First-principles data

ordered Sb2Se0.5Te2.5 (space group C2/m, #12) was studied in HSE06, where its mean atomic volume equals 34 Å3/atom.

Al4CaCd (space group F-43m, #216) was studied in LDA, where its mean atomic volume equals 19 Å3/atom.

Within PET-MAD-S 1.6 (machine-learned potential), GeSi5 (space group I-4m2, #119) is found to have a mean atomic volume of 21 Å3/atom.

Within PET-MAD-S 1.6 (machine-learned potential), Au2BaIn2Mg (space group P-3m1, #164) is found to have a mean atomic volume of 26 Å3/atom.

Ti4AuSnC2 (space group P-6m2) was studied in HSE06, where its mean atomic volume equals 14 Å3/atom.

Al5Ga2P4Sb3 (space group R3m, #160) (+3% biaxial strain parallel to (11-20)) was studied in SevenNet-l3i5 (machine-learned potential), where its mean atomic volume equals 25 Å3/atom.

Ag2F6Pd (space group P-31m, #162) was studied in WC, where its mean atomic volume equals 14 Å3/atom.

Ag8Ni (space group I4/mmm, #139) was studied in PBEsol, where its mean atomic volume equals 16 Å3/atom.

Within PET-OMat-S (machine-learned potential), CdPd5 (space group Cmmm, #65) is found to have a mean atomic volume of 16 Å3/atom.

Within HSE06, Hg3SSeTe2Zn (space group Cm, #8) is found to have a mean atomic volume of 30 Å3/atom.

Within r²SCAN, Sr2CN2F2 (space group P-3m1) (-1% uniaxial strain along [1-100]) is found to have a mean atomic volume of 17 Å3/atom.

CoHf2 (space group P-3m1, #164) was studied in r²SCAN (remark: doubtful), where its mean atomic volume equals 18 Å3/atom.

Within TM, BeGeLi2Se4 (space group I-4, #82) is found to have a mean atomic volume of 21 Å3/atom.

Within r²SCAN, Hg4S2SeTe (space group R3m) is found to have a mean atomic volume of 29 Å3/atom.

Within r²SCAN, ordered AlAs0.25Sb0.75 (space group P3m1, #156) (+3% axial strain in the [0001] direction) is found to have a mean atomic volume of 28 Å3/atom.

Within HSE06, AlCdN3Si (space group P21, #4) (+3% biaxial strain parallel to (100)) is found to have a mean atomic volume of 12 Å3/atom.

AsBaO6Sb (space group P312, #149) was studied in r²SCAN, where its mean atomic volume equals 15 Å3/atom.

Within PBEsol, Ba6Ca3Mg2Sr (space group Imm2, #44) is found to have a mean atomic volume of 44 Å3/atom.

AuMg3Pt2 (space group P4/mmm, #123) (+0.75% biaxial strain parallel to (110)) was studied in PBEsol, where its mean atomic volume equals 16 Å3/atom.

Within HSE06, CdRhNiIn (space group F-43m) is found to have a mean atomic volume of 16 Å3/atom.

chalcopyrite BeGeN2 (+1.6% biaxial strain parallel to (001)) was studied in PBEsol, where its mean atomic volume equals 9 Å3/atom.

hexagonal Li3P was studied in PET-OMat-S+D3(BJ) (machine-learned potential), where its mean atomic volume equals 13 Å3/atom. Experiment gives it a volume of 14.63 Å³/atom (167 K, diffraction).

Within SevenNet-0 (machine-learned potential), GaOPS3 (space group P1, #1) (+2.4% axial strain in the [001] direction) is found to have a mean atomic volume of 22 Å3/atom.

Within PET-MAD-S 1.6 (machine-learned potential), At3Ca5P3Sr (space group Cm, #8) (at a pressure of 1.5 GPa) is found to have a mean atomic volume of 31 Å3/atom.